Calculated properties

| Formula | Space group | System | Functional | Result | measured |
|---|---|---|---|---|---|
| MoSi2-type Cr2Al | - | - | HSE | volume 12 Å³/atom | - |
| La2Lu2Ge2O | I4/mmm, No. 139 | - | GGA-PBEsol | formation energy -1.5 eV/atom | - |
| ordered Fe3Al0.5Ga0.5 | Pmmn, No. 59 | 2 + 2 superlattice | GGA-PBEsol | density of states within about 0.4 eV of the Fermi level 1.015 states/eV per atom; spin polarisation near the Fermi level -21.14 %; largest spin moment on one atom 2.390 μB | - |
| CsRbMgCdSb2 | Pm | 2 + 2 superlattice | r²SCAN | mean electron effective mass 0.24 m_e | - |
| Rb2Sn2AsBi | P3m1, No. 156 | - | GGA-PBEsol | formation energy -0.3 eV/atom | - |
| ordered Zr0.5Ti0.5SeHBr | R3m, No. 160 | 1 + 1 superlattice | HSE06+D3 | volume 18 Å³/atom | - |
| CrRu5 | P4/mmm | - | r²SCAN | formation energy 0.2 eV/atom | - |
| chalcopyrite ZnSnSb2 | - | - | HSE | theoretical band gap 0.5 eV | band gap = 0.4 eV |